DFT results

Li6CuFe2O10 (space group C2/m, monoclinic)
functional: r2SCAN+U
remark: the magnetic order is undecided
net spin moment: 0.05 Bohr magnetons per atom

Rb2NiO3 (space group Cmcm, orthorhombic)
functional: r2SCAN
cell volume per atom: 19.6 Å^3/atom

LiNi2AlO6 (space group C2/m, monoclinic)
functional: r2SCAN+rVV10
K0: 92 GPa

antipolar orthorhombic zirconia
functional: r2SCAN
cell volume per atom: 11.3 Å^3/atom
experiment: ZrO2 (P21/c): volume = 11.74 Å³/atom (diffraction)

Ti5CrSb2 (space group P-4m2, tetragonal)
functional: r2SCAN
largest atomic magnetic moment: 2.94 μB
net magnetization: 0.00 T
absolute value of the spin polarization at EF: 0.0 %
magnetic energy difference ΔE = E_other − EFM (lowest-energy other order): -64 meV per magnetic atom

Ca2GeSiN4 (space group I-4, tetragonal)
functional: r2SCANh
theoretical lowest direct bandgap: 5.08 eV
ρ_calc: 3.94 g/cc

HgWO4 (space group I41/a)
functional: r2SCANh
theoretical energy gap: 3.30 eV

Li4Sr3Si2N6 (space group C2/m)
functional: r2SCAN
net spin moment: 0.00 Bohr magnetons per atom

TiSi2O6 (space group I4/mmm, tetragonal)
functional: PBE
theoretical lowest direct bandgap: 4.09 eV

RbNb2O4 (space group Cmc2_1, orthorhombic)
functional: PBEsol
net spin moment: 0.00 Bohr magnetons per atom

Sc2CuGa3 (space group Pmm2, orthorhombic)
functional: r2SCAN
net spin moment: 0.00 Bohr magnetons per atom

CuMnSeI (space group Pmm2)
functional: HSE06
theoretical lowest direct bandgap: 2.68 eV

gorceixite (BaAl3(HPO4)(PO4)(OH)6) (space group Cm, monoclinic)
functional: r2SCAN+rVV10
theoretical energy gap: 5.93 eV

YRhTe (space group F-43m)
functional: r2SCAN
net spin moment: 0.00 Bohr magnetons per atom

α-lithium orthoborate
functional: r2SCAN+rVV10
energy above the convex hull of competing phases: -74 meV atom⁻¹

BaMg2Ga2N4 (space group Cm)
functional: r2SCAN
cell volume per atom: 13.4 Å^3/atom